First-principles data

crystal, symmetry, system, functional, remark, result, measured
PbO, Imm2, +0.8% biaxial strain in the (001) plane, r2SCAN, -, first-shell Pb bond distance (max.) 2.684 Å; relative change in the (001) interplanar spacing -1.209 %, -
LaZrTaO6, P-31c, -, MACE-MPA-0 (machine-learned potential), -, elastic tensor component C44 51.45 GPa; ν (Hill average) 0.320; longitudinal wave speed cL in a polycrystal 5.727 km/s; polycrystalline shear wave velocity 2.945 km/s; elastic-constant Debye temperature TD 399.9 K, -
Ge3S5Se, R3, -, r2SCAN+rVV10, without LO-TO splitting, ω_max(Γ) 387 cm^-1, -
CsRbMg3SiAs4, P2, +3% shear strain between [010] and [100], r2SCAN, -, average nearest-neighbor distance 2.748 Å; minimum first-shell distance around Mg 2.602 Å; first-shell Mg bond distance (max.) 3.062 Å, -
BiN2F5, Immm, +2.4% shear strain between [010] and [100], HSE06+D3(BJ), -, calculated lowest direct bandgap 4.849 eV; energy difference ΔE with respect to the unstrained lattice 0.273 meV per atom; shearing stress (τ) 0.090 GPa, -
Nb2TiMo, Cmm2, on the lattice of Nb2WMo, HSE06, -, density of states within about 0.2 eV of the Fermi energy 0.966 states/eV per atom; average Fermi velocity 3.870 10⁵ m/s, -
Ba2MgS2Br2, I4/mmm, "+2% biaxial strain in the (100) plane, other dimensions held", PBEsol, -, calculated lowest direct bandgap 2.706 eV, -
CaScCu2Si2, P-3m1, -, r2SCAN+SOC, -, E_f -0.6 eV/atom, -
ordered Ca2SiSe3.5S0.5, Pm, +1.6% biaxial strain in the (100) plane, PBEsol, without LO-TO splitting, ω_max(Γ) 468 cm^-1, -
LaZn3In, I4mm, -, PBEsol, -, mean atomic volume 21 Å^3/atom, -
SrAg5, F-43m, on the lattice of LaAg5, r2SCAN, -, density of states within about 0.2 eV of the Fermi energy 0.472 states/eV per atom; Drude plasma energy ħω_p averaged over directions 4.897 eV; (ρλ)_avg over directions 15.75 10⁻¹⁶ Ω m², -
ScAgCuCd, F-43m, -, SevenNet-l3i5 (machine-learned potential), without LO-TO splitting, ω_max(Γ) 174 cm^-1, -
Ga5P3Se3, Pmm2, -, PBEsol, without LO-TO splitting, ω_max(Γ) 382 cm^-1, -
HgHfN2, R-3m, -, SOGGA, -, E_f -0.8 eV/atom, -
ordered GeSe0.5S0.25Te0.25, Cmmm, -, rSCAN, doubtful: it includes the strain energy of another functional's geometry, E_f -0.1 eV/atom, -
CuPt-ordered GaAlAs2, R3m, -, r2SCAN, without LO-TO splitting, ω_max(Γ) 364 cm^-1, -
CuAl2Se3I, Cm, at 8 GPa, HSE06, -, calculated lowest direct bandgap 2.354 eV, -
Ge2Te5, C2/m, -, evGW0@r2SCAN, -, calculated lowest direct bandgap 0.344 eV, -
GaAlS2Se, Cm, +1% biaxial strain in the (100) plane, SG4, without LO-TO splitting, ω_max(Γ) 487 cm^-1, -
Ge3Se4O2, P1, "+2.4% biaxial strain in the (010) plane, other dimensions held", evGW0@PBEsol, -, calculated energy gap 2.4 eV, -
CaGe2Zn2, I4/mmm, -, HSE06, -, calculated energy gap 0.0 eV, -
MgCuAl, P-62m, -, MS1, -, mean atomic volume 16 Å^3/atom, -
Cu7Si, Fm-3m, +1% uniaxial strain along [110], r2SCAN, -, lowest optical-branch frequency at the BZ center (negative for an imaginary mode) 82.76 cm^-1, -
TiNb2Mo5, I4/mmm, -, HSE06, -, E_f -0.1 eV/atom, -
MgHgO2, R-3m, -, MS0, -, effective mass of electrons 0.41 m_e, -
BN, P-6m2, +0.5% uniaxial strain along [0001], DD-PBE0, -, calculated lowest direct bandgap 6.692 eV, "BN (hexagonal (h-BN), P63/mmc): smallest direct gap 6.45 eV (film, doped, 300 K, photocurrent excitation spectroscopy)"
Ag2CuGeTe4, I-42m, -, PET-OMat-S (machine-learned potential), -, elastic tensor component C44 19.30 GPa; ν (Hill average) 0.369; longitudinal wave speed cL in a polycrystal 3.205 km/s; polycrystalline shear wave velocity 1.458 km/s; elastic-constant Debye temperature TD 157.4 K, -
Cu2Al3, P-3m1, -, PBEsol, -, mean atomic volume 14 Å^3/atom, -
La2Rh3Ge, R-3m, -, HSEsol, -, lowest optical-branch frequency at the BZ center (negative for an imaginary mode) 83.33 cm^-1, -
Bi2ScO4F, C2/m, -, SevenNet-l3i5 (machine-learned potential), -, lowest optical-branch frequency at the BZ center (negative for an imaginary mode) 58.61 cm^-1, -
MgZr2Ti, P4/mmm, -, r2SCAN, -, electrical resistivity at 300 K 48 micro-ohm cm, -
ordered Hg0.4Zn0.6S, R3m, +1% uniaxial strain along [11-20], r2SCAN, -, lowest optical-branch frequency at the BZ center (negative for an imaginary mode) 21.76 cm^-1, -